## GeSiO4 in #65
r2SCAN results
mean atomic volume: 8.5 Å³/atom

## BaZn2P2 in #62
a fit to the RPA's screening (on r²SCAN's bands) results
inverse screening length: 1.26 Å⁻¹

## Ca10V6O25 in #174
r2SCAN results
clamped-ion dielectric permittivity ε(∞): 3.36
min. optical phonon freq.: -20 cm^-1
highest Γ-point phonon frequency including LO–TO splitting: 956 cm^-1
dielectric factor 1/ε∞ − 1/ε0 in the Fröhlich coupling: 0.200

## LaRu4B4 in #86
r2SCAN results
shear modulus G: 103.6 GPa
modulus of elasticity: 271 GPa

## ThAuGe in #187
r2SCAN results
net spin moment: 0.00 Bohr magnetons per atom

## Ni4Be3Si3 in #6
PBEsol results
density: 5.32 g/cm³
electronic density of states at the Fermi level N(EF): 0.24 per eV per atom

## niobium(V) oxybromide in #40
r²SCAN+rVV10 results
electron density-of-states effective mass: 2.27 m_0
minimum directional electron effective mass: 0.85 m_0
m*e along the heaviest axis: 4.34 m_0
energy of the next band above the CBM at the same k-point, relative to the CBM: 0.23 eV
DOS effective mass md* for holes: 2.29 m_0
hole effective mass in the lightest direction: 0.30 m_0

## half-Heusler TaRuSb
r²SCAN, fully quasi-harmonic results
mean linear thermal expansion coefficient at 300 K within the full quasi-harmonic approximation (r2SCAN): 5.9 10⁻⁶/K

## Hf3SnO8 in #3
HSE06 results
theoretical band gap Eg: 5.52 eV

## K3Na(S2O3)2 in #164
HSE06, of the electrons alone, at long wavelengths results
Δn: 0.090
real part of the refractive index: 1.531

## CaRhPdGe2 in #119
r2SCAN results
net spin moment: 0.00 Bohr magnetons per atom

## TlCuMgTe2 in #119
r²SCAN+rVV10 results
net spin moment: 0.00 Bohr magnetons per atom

## zirconium(IV) chloride in #12
r2SCAN results
clamped-ion dielectric permittivity ε(∞): 3.56

## B-tantalum(V) oxide in #15
HSE06 results
mean atomic volume: 12.0 Å³/atom
measured: Ta2O5 (Pmmm): volume = 12.73 Å³/atom (diffraction)

## ZrV3H4 in #166, NSP calculation
r2SCAN results
E_f: -0.27 eV per atom

## SrZn2As2 in P-3m1, temperature: 300, grain: 50
r2SCAN results
lattice thermal conductivity along the most conductive direction at 300 K (BTE, r2SCAN): 5.77 W/m·K
isotopically pure average lattice thermal conductivity at 300 K (r2SCAN, BTE): 5.00 W/m·K
proportion of heat-carrying phonon scattering due to four-phonon interactions in an r2SCAN BTE calculation at 300 K: 7 %
Λ at κ_cum/κL = 0.5 (r2SCAN phonon BTE, 300 K): 45.5 nm
fraction of bulk lattice thermal conductivity retained at a grain size of 50 nm at 300 K (r2SCAN): 55 %

## LaCuZnSbP in #156
PBE results
net spin moment: 0.00 Bohr magnetons per atom

## TlBa2BiS4 in #65
r²SCAN+rVV10 results
theoretical band gap Eg: 1.27 eV

## GaAlSe2 in #160
optB88-vdW results
density: 4.18 g/cm³

## Li2YCu2Si2 in P63mc
r2SCAN results
mean atomic volume: 15.6 Å³/atom

## NaCa2Rh2H9 in #164
PBEsol results
density: 3.91 g/cm³
electronic density of states at the Fermi level N(EF): 0.20 per eV per atom

## calcium hydride fluoride in #129
r2SCAN results
E_f: -2.44 eV per atom

## KCu3Te3 in #223
r2SCAN results
E_f: -0.35 eV per atom

## villiaumite (sodium fluoride)
r²SCAN+rVV10 results
mean atomic volume: 11.9 Å³/atom
measured: volume = 12.49 Å³/atom (341 K, diffraction)